* BiNi2Te (No. 187): r²SCAN+rVV10 average interband ε2 from 800 to 2500 nm 55.2, mean absorption cross section per unit volume of a small sphere in water at wavelengths from 700 to 1350 nm 4.17 μm² per μm³, mean absorption cross section per unit volume of a small sphere in water at wavelengths from 400 to 700 nm 18.7 μm² per μm³
* Be4NbTc (No. 186): DFT (r2SCAN) density ρ 5.96 g/cm³, ΔE vs. competing phases -100 meV atom⁻¹, cohesive energy 5.09 eV atom⁻¹, density of states at the Fermi level 0.22 per eV per atom
* YbVO3 (Pnma): DFT (r2SCAN) highest magnetic moment on any atom 1.24 Bohr magnetons, saturation magnetic polarisation Js 0.21 T; vs experimental value: ordered moment = 1.37 μB (for V, 1.5 K, neutron powder diffraction)
* CrO6PtSb (No. 4), gap: own, wavelength: 589, thickness: 50: r²SCAN+U with independent particles and r²SCAN+U's gap, where absorption reaches 1 per μm (remark: by direct transitions alone, 0.12 eV above the indirect gap) photon energy at which the absorption coefficient reaches 1 μm⁻¹ 1.26 eV
* Zr3Te2S4 (P3m1): rev-vdW-DF2 E_form -1.38 eV atom⁻¹
* La2O9Si3 (No. 176): a photodiode's simulation (drift-diffusion, with HSE06's gap and AMSET on r²SCAN's bands) (remark: for evenly absorbed light, since the calculation absorbs none) photodetector bandwidth 0.21 GHz, saturation photocurrent per unit area 72.7 A/cm²
* BiMg3Pd4 (No. 229): DFT (r2SCAN) cell volume per atom 17.0 Å³ per atom
* (041)-oriented As6Ca5Ga2 surface (No. 55): r²SCAN+rVV10 work function 4.16 eV
* NbVCr (Imma): DFT (r2SCAN) calculated band gap 0.00 eV
* CuLaSTe (No. 14): Boltzmann equation in r²SCAN relative coherence contribution to the lattice thermal conductivity at 300 K (BTE, r2SCAN) 8.01 %, κL anisotropy (max/min) at 300 K from the r²SCAN phonon BTE 1.61, lowest principal lattice thermal conductivity at 300 K from the phonon Boltzmann equation with r2SCAN force constants 1.39 W/(m·K), r2SCAN BTE mode-averaged phonon linewidth normalized by frequency at 300 K 2.31 %, orientationally averaged κ_lat at 300 K from r2SCAN 1.76 W/(m·K)
* (211)-oriented ordered Ga0.75Al0.25P surface (No. 121): r²SCAN+rVV10 surface energy σ 1.26 J/m2
* Bi3ScO6 (R-3): Boltzmann equation in r²SCAN+rVV10 r2SCAN BTE mode-averaged phonon linewidth normalized by frequency at 300 K 12.12 %
* Ga2AlN3 (Imm2): rev-vdW-DF2 E_form -0.89 eV atom⁻¹
* Ga2GeTe (I-42d): HSE06+D3 calculated smallest direct gap 1.27 eV, calculated Eg^SOC 1.09 eV, density ρ 5.51 g/cm³, ΔE vs. competing phases -8 meV atom⁻¹
* Ca4MgSn3 (No. 140): r²SCAN+rVV10 density ρ 3.77 g/cm³, ΔE vs. competing phases 48 meV atom⁻¹, cohesive energy 3.32 eV atom⁻¹, density of states at the Fermi level 0.18 per eV per atom
* Pb2Bi2Se5 (P-3m1): rev-vdW-DF2 E_form -0.46 eV atom⁻¹
* BeHgS2 (No. 122): a model fitted to full electron-phonon transport (PBEsol, on bands fitted to HSE06's, with spin-orbit coupling) peak directionally averaged thermoelectric power factor for holes, predicted by a model fit to full matrix elements 6.1 μW/(cm K²)
* AgAlHg2Se4 (No. 121): an optimally tuned hybrid (PBE-based, with a spin-orbit correction) calculated band gap indirectness (E_dir − Eg) from the optimally tuned hybrid 0.00 eV
* Ruddlesden–Popper O7Sn2Sr3 (No. 36): hybrid DFT (HSE06) calculated smallest direct gap 4.30 eV, density ρ 5.99 g/cm³, ΔE vs. competing phases -1 meV atom⁻¹
* (101)-oriented AlLa2Pd2 surface (No. 15): DFT (r2SCAN) work function 3.18 eV
* (102)-oriented chalcopyrite AgAlTe2 surface: DFT (r2SCAN) surface energy σ 0.37 J/m2
* ORhZr3 (No. 63): hybrid DFT (HSE06) E_form -1.55 eV atom⁻¹
* Sc2ZnSi2 (C2/m), (001) surface: DFT (r2SCAN) surface energy σ 1.31 J/m2
* Li3Ni4O8Ti (No. 12): r²SCAN, for the best-conducting or the mean polarisation (remark: above a zero of ε1 at 0.64 eV that is too damped to count) lowest plasmon energy for the electric field along the most conductive direction or averaged over directions 20.86 eV
* (301)-oriented Cu4DyZn2 surface (No. 139): DFT (r2SCAN) work function 3.92 eV
* Al3LiSc4 (No. 229), spin-orbit: if heavy: DFT (r2SCAN) Allen-Dynes logarithmic average frequency ωln (r2SCAN, any SOC correction included) 22.1 meV, λep⟨(ħω)²⟩ in r²SCAN, including any correction for spin–orbit coupling 176 meV²
* Sr12Al14O33 (I-4): r²SCAN+rVV10 magnetic moment per atom 0.00 μB/atom
* Ca6TiO8 (Fm-3m), temperature: 300, mass of: Ti, mass: 178.5: Boltzmann equation in the hybrid HSE06, with Ti's mass set to 178.5 relative coherence contribution to the lattice thermal conductivity at 300 K (BTE, HSE06, mass of one element modified) 7.30 %, proportion of heat-carrying phonon scattering due to 4-phonon interactions at 300 K (Peierls-Boltzmann equation, HSE06 hybrid functional, one element assigned a different mass) 5.1 %, Λ50% of κL accumulation (300 K, BTE, HSE06, one element's mass changed) 47.9 nm, lattice thermal conductivity along the a axis at 300 K from the Boltzmann transport equation using HSE06, with the mass of one element altered 6.12 W/(m·K), lattice thermal conductivity along the b axis at 300 K from the Boltzmann transport equation in HSE06 with the atomic mass of one element changed 6.12 W/(m·K), HSE06 phonon thermal conductivity in the c direction at 300 K from the Boltzmann transport equation with the mass of one atomic species changed 6.12 W/(m·K)
* InO3Sc (No. 194): DFT (r2SCAN) magnetic moment per atom 0.00 μB/atom
* Ge2Te3 (C2), (001) surface: DFT (r2SCAN) ionization energy 5.33 eV
* (001)-oriented GaGe2Mg6 surface (No. 71): r²SCAN+rVV10 work function 4.12 eV
* BeSnP2 (I-42d): hybrid DFT (HSE06) cell volume per atom 19.7 Å³ per atom